DFT results

Q: What does r²SCAN+D3(BJ)-ATM give for monoclinic Rb₃Sc₃TeSe₅ (space group Cm) (remark: doubtful)?
A: The electron band mass is 0.67 m_e.

Task: estimate the HSE06 result for rhombohedral Hf₃Ge₃N₈ (space group R-3m) ((11-20) biaxial strain, ε_∥ = +3%, ε_⊥ = 0).
Answer: computed direct gap E_g,dir 2.427 eV

Task: estimate the LDA result for rhombohedral In₂GaB₆ (space group R-3m).
Answer: average DOS within approximately ±0.2 eV of the Fermi level 0.252 states/eV per atom

Task: estimate the r2SCAN result for monoclinic MnFe₃Au₂C₂ (space group Pm).
Answer: magnetization M 1.06 μB per atom

Q: What does PBEsol give for cubic HfZr₃N (space group Pm-3m)?
A: The bulk elastic modulus is 147 GPa.

Q: What does PBEsol give for tetragonal Ti₂InAlC (space group P4/mmm) (with the lattice vectors of Sc₂InAlC)?
A: The phonon contribution to the basal-plane electrical resistivity at 300 K is 87.26 μΩ·cm, the e-ph resistivity at 300 K (I ∥ c) is 73.84 μΩ·cm, the total EPC strength λ is 0.783 and the mean free path l_e of conduction electrons at 300 K is 1.582 nm.

Q: What does LDA give for orthorhombic Y₂BiSbO₈ (space group Cmmm)?
A: The electron band mass is 0.30 m_e.

Task: estimate the AM05 result for tetragonal ordered Mg₀.₅Cd₀.₂₅Hg₀.₂₅Se (space group I-4).
Answer: electron band mass 0.13 m_e

Q: What does LDA give for tetragonal NaH₂N (space group P-42₁m) (biaxial ε_∥ = -1%, (001) plane) (remark: without LO-TO splitting)?
A: The highest optical phonon frequency at Γ is 3216 cm⁻¹.
As measured, unstrained NaH2N (Fddd) has a highest zone-centre phonon of 3261 cm⁻¹ (powder, 295 K, Raman spectroscopy).

Q: What does PBEsol+SOC give for monoclinic V₄S₃O₃ (space group C2)?
A: The average DOS within approximately ±0.2 eV of the Fermi level is 0.734 states/eV per atom, the largest atomic spin magnetic moment is 1.859 Bohr magnetons and the magnitude of the largest atomic orbital magnetic moment is 0.040 Bohr magnetons.

Q: What does r²SCAN+rVV10 give for orthorhombic WOCl₃ (space group Cmcm)?
A: The average volume per atom is 22.1 Å^3/atom.

Task: estimate the r2SCAN result for trigonal MgLuNi₂P₂ (space group P-3m1).
Answer: average volume per atom 15.2 Å^3/atom

Task: estimate the PBEsol result for hexagonal TiWInC (space group P6₃mc).
Answer: electron-phonon resistivity at 300 K 23.0 μΩ·cm

Task: estimate the r2SCAN result for monoclinic VNbGe₄ (space group C2/m) (remark: without LO-TO splitting).
Answer: highest optical phonon frequency at Γ 251 cm⁻¹

Task: estimate the r²SCAN+D3(BJ)-ATM result for rhombohedral Y₂ZnTiO₆ (space group R-3).
Answer: heat of formation -3.26 eV atom⁻¹

Q: What does PBEsol give for trigonal Nb₃Ti₂Mo₄ (space group P-3m1) (remark: without LO-TO splitting)?
A: The highest optical phonon frequency at Γ is 262 cm⁻¹.